Calculations on PbSi4CGe4 (space group R3m) with rev-vdW-DF2 yield an E_form of 0.39 eV atom⁻¹.

With SevenNet-0 (machine-learned potential), we obtain for SnZn2O3 (space group Cm) an E_form of -1.29 eV atom⁻¹.

Calculations on Cd3ZnO4 (space group P-43m) (+0.5% biaxial strain in the (001) plane) with GGA-PBE yield an energy relative to the unstrained structure of 0.106 meV/atom and an average in-plane stress (tensile positive) of 0.253 GPa.

With GGA-PBEsol, we obtain for a 2D slab of GeNBr (on the lattice of TiNBr) an ionization potential of 6.67 eV.

With MACE-MPA-0 (machine-learned potential), we obtain for GaInSc2S6 (space group P-6m2) an E_form of -1.09 eV atom⁻¹.

Calculations on Ti3C2F (space group P-4m2) (+3.38% shear strain between [100] and [001]) with r²SCAN yield a DOS within ~0.2 eV of E_F of 0.741 states/eV per atom, an energy relative to the unstrained structure of 2.089 meV/atom and a shearing stress of 1.613 GPa.

With r2SCAN+D3(BJ), we obtain for In2Ge2O7 (space group Fd-3m) (at 6 GPa) an atomic volume of 10.2 Å^3/atom. As measured, In2Ge2O7 (C2/m) at ambient pressure has a volume of 12.73 Å³/atom (300 K, diffraction).

Calculations on Al3In2P2As3 (space group R3m) (-1.5% biaxial strain in the (11-20) plane) with RPBE yield a theoretical electronic band gap of 0.79 eV.

Calculations on NiPdGeSi (space group Pm) (at 9 GPa) with r²SCAN yield an atomic volume of 13.4 Å^3/atom.

With GGA-PBEsol, we obtain for PbMgS2 (space group Pmmn) (-1% uniaxial strain along [100]) a theoretical electronic band gap of 1.00 eV.

With GW (G0W0 from PBE), we obtain for Bi2Mg2Ba (space group P-3m1) a theoretical smallest direct gap of 1.059 eV.

With rev-vdW-DF2, we obtain for 1T-TiS2 (+1% biaxial strain in the (0001) plane) (remark: without LO-TO splitting) a highest-frequency Γ mode without LO–TO splitting of 364 cm-1.

With GGA-PBEsol, we obtain for Co2PBr (space group P-6m2) (remark: without LO-TO splitting) a highest-frequency Γ mode without LO–TO splitting of 425 cm-1.

With GGA-PBEsol, we obtain for LiBiPb2O6 (space group R3) a CBM effective mass of 2.28 m0.

With GFN1-xTB (tight binding), we obtain for AlGa4InN6 (space group Cm) a min. optical phonon freq. at Γ (imag. as negative) of 70.42 cm-1.

Calculations on CoCu2Al6 (space group I4/mmm) (at 3 GPa) with MS2 yield an atomic volume of 15.1 Å^3/atom.

Calculations on TiZrH4 (space group C2/m) (-2% biaxial strain in the (001) plane) with GGA-PBE yield a density of states at the Fermi level of 0.351 states/eV per atom, an energy relative to the unstrained structure of 2.495 meV/atom and an average in-plane stress (tensile positive) of -1.961 GPa.

With HSE06@PBE, we obtain for Ge3Si5 (space group Amm2) (-1.6% uniaxial strain along [010]) a theoretical electronic band gap of 0.85 eV.

With DFT-LDA, we obtain for Sn3SSe2 (space group P-3m1) an E_form of -0.16 eV atom⁻¹.

Calculations on 6H-SiC (space group P63mc) (started as P63mc) with non-SCC DFTB (tight binding) yield a bulk modulus K of 197 GPa. In the lab, it shows a bulk modulus of 226 GPa (6H polytype, single crystal, 300 K, single-crystal XRD in diamond anvil cell).

Calculations on AlVAs2Br2 (space group I-4m2) (+3% biaxial strain in the (001) plane) with GGA-PBEsol (remark: doubtful) yield an a of 5.119 Å, a c of 10.51 Å, a density of 4.672 g/cm^3, an average nearest-neighbor distance ⟨d_NN⟩ of 2.528 Å, a shortest V–X distance (X in the first shell) of 2.541 Å and a d_max from V to its first coordination shell of 2.562 Å.

Calculations on MnTiO3 (space group R3c) with PBE+U yield a net spin moment of 0.00 μ_B/atom.

Calculations on Mg3B2O6 (space group Pnnm) (+0.75% biaxial strain in the (010) plane) with PET-MAD-S 1.6 (machine-learned potential) yield an atomic volume of 9.4 Å^3/atom. Measurements on unstrained Mg3B2O6 (Pnnm) find a volume of 9.29 Å³/atom (diffraction).

Calculations on Mo4W4Nb3Ta (space group Cm) with GGA-PBE yield a theoretical electronic band gap of 0.00 eV.

Calculations on Mg3Zn5O8 (space group Cm) (-1.5% biaxial strain in the (100) plane) with PET-MAD-S 1.6+D3(BJ) (machine-learned potential) yield an atomic volume of 11.5 Å^3/atom.

Calculations on W3HfSi4 (space group Pmm2) with PET-OMAD-S (machine-learned potential) (remark: without LO-TO splitting) yield a highest-frequency Γ mode without LO–TO splitting of 443 cm-1.

With WC, we obtain for AlSc2P3 (space group P-6m2) (at 10 GPa) a theoretical electronic band gap of 0.00 eV.

Calculations on In5GaN6 (space group P3m1) (-1.2% uniaxial strain along [0001]) with GFN1-xTB (tight binding) yield an energy relative to the unstrained structure of 0.852 meV/atom and a σ (uniaxial, tension positive) of -1.342 GPa.

With WC, we obtain for CuAuCsI3 (space group Ama2) an atomic volume of 33.9 Å^3/atom.

Calculations on Hg2Th (space group P63/mmc) with optB88-vdW yield a DOS within ~0.2 eV of E_F of 0.427 states/eV per atom.

Calculations on PtHfTe4 (space group P2/m) with vdW-DF-cx yield an atomic volume of 28.1 Å^3/atom.

Calculations on AlGa4InP6 (space group R3) (+2% biaxial strain in the (0001) plane) with r2SCAN+D3(BJ) yield an atomic volume of 21.5 Å^3/atom.